potassium tin oxide (K<sub>2</sub>Sn<sub>2</sub>O<sub>3</sub>) [I2<sub>1</sub>3] by r²SCAN+rVV10 -> shear modulus μ 21 GPa, Young's modulus E 50 GPa
ordered Pd<sub>2</sub>OBr<sub>0.5</sub>Cl<sub>1.5</sub> [Imm2] by r2SCAN meta-GGA -> shear modulus μ 13 GPa, Young's modulus E 36 GPa
Na2WMoO6 [Fm-3m] by r2SCAN meta-GGA (remark: the magnetic order is undecided) -> maximum on-site magnetic moment 0.18 μ_B, J<sub>s</sub> 0.04 T, abs(P(E<sub>F</sub>)) 13 %
Ru-Al compound RuAl<sub>2</sub> [P6<sub>2</sub>22] by r2SCAN meta-GGA -> calculated E<sub>gap</sub> 0.3 eV [measured: RuAl2 (Fddd): band gap 0.3 eV (polycrystal, 95% dense, Arrhenius fit of resistivity above 500 K)]
Sc-Fe-Co-Al compound ScFeCo<sub>4</sub>Al<sub>2</sub> [I4<sub>1</sub>/amd] by DFT (PBEsol) -> density 6.78 g/cm³, formation energy with respect to competing phases 41 meV/atom, N(E<sub>F</sub>) 0.34 per eV per atom
gold aluminum telluride (AuAlTe<sub>2</sub>) [Pna2<sub>1</sub>] by HSE06 hybrid DFT -> mean atomic volume 30 A^3/atom
Na2Pt3Sb [P63/mmc] by r2SCAN meta-GGA -> calculated E<sub>gap</sub> 0.0 eV
CuTiO<sub>3</sub> (copper(II) titanate) [P1] by r²SCAN+U -> magnetization M 0.0 Bohr magnetons per atom